With r²SCAN+rVV10, we obtain for Ca2PbCl6 (C2/m) a volume of 26.9 Å³ per atom.
With vdW-DF3-opt2, we obtain for niobium arsenide (I4_1md) (+1% biaxial strain in the (110) plane) a volume of 17.7 Å³ per atom. Measurements on unstrained NbAs (I41md) find a volume of 17.39 Å³/atom (diffraction).
Calculations on LaPt2Mg2 (P4/mmm) with vdW-DF3-opt2 yield a volume of 21.1 Å³ per atom.
Calculations on Cu2GeS2Te (Imm2) (+2% uniaxial strain along [010]) with DFT (PBEsol) yield a volume of 20.5 Å³ per atom.